Simulation summary

crystal	space group	system	functional	result	experiment
CoSi2	Pnnm	-	r2SCAN	volume 13 Å³/atom	CoSi2 (Fm-3m): volume = 12.87 Å³/atom (diffraction)
Bi3Mg4Rb	P4/mmm	-	PET-OMAD-S+D3(BJ) (machine-learned potential)	softest optical mode frequency at q = 0 (negative if unstable) 46.12 cm-1	-
Sn2CoFe4	R-3m	-	MACE-MPA-0 (machine-learned potential)	volume 14 Å³/atom	-
C2H4N2S2	P21/c	under 3 GPa	rVV10	softest optical mode frequency at q = 0 (negative if unstable) 82.64 cm-1	-
NiFe5Cr	R3m	-	PBEsol	cell length a 2.438 Å; unit cell dimension c 42.22 Å; density ρ 8.936 g/cm³; mean distance to the closest neighbouring atom 2.425 Å	-
TaAu3Se4	P-42m	-	r2SCAN	total energy with respect to the P-43m-ordered phase 135.4 meV per atom	-
V2Se3	P-31c	-	r2SCAN	volume 20 Å³/atom	-
Sn3MgO4	I4mm	[110]–[001] shear strain: +2.4%	SevenNet-0+D3(BJ) (machine-learned potential)	strain energy Es 0.064 meV per atom; shear component of the stress tensor 0.052 GPa	-
CoPtGeSi	Pm	lattice parameters set to PtPdGeSi values	r2SCAN	DOS near EF (about ±0.2 eV) 0.304 states/eV per atom	-
Al3N2P	Cmc21	-	PET-OMAD-S (machine-learned potential)	softest optical mode frequency at q = 0 (negative if unstable) 169.4 cm-1	-
PtTi2Se6	C2/m	under 1.5 GPa	vdW-DF-C09	volume 21 Å³/atom	-
bct Sn	I4/mmm	-	r2SCAN	elastic-constant Debye temperature TD 101.6 K	Sn (I41/amd): Debye temperature = 199 K (calorimetric, low-temperature limit)
ordered ScTe0.5S0.5	P4/mmm	-	LDA	formation energy -1.5 eV atom⁻¹	-
Fe2P2O7	C2/m	[010] axis strained uniaxially by -0.5%	HSE06	longest O–X distance (X = first-shell neighbor) 1.558 Å; average strain perpendicular to the loading direction 0.119 %	-
C2H6N10O2	P-1	under 1.5 GPa	r2SCAN+D3(BJ)	volume 8 Å³/atom	C2H6N10O2 (P-1) at ambient pressure: volume = 8.77 Å³/atom (298 K, diffraction)
C12H4N2Se2	P-1	-	r2SCAN+rVV10	computed direct gap Eg,dir 0.456 eV	-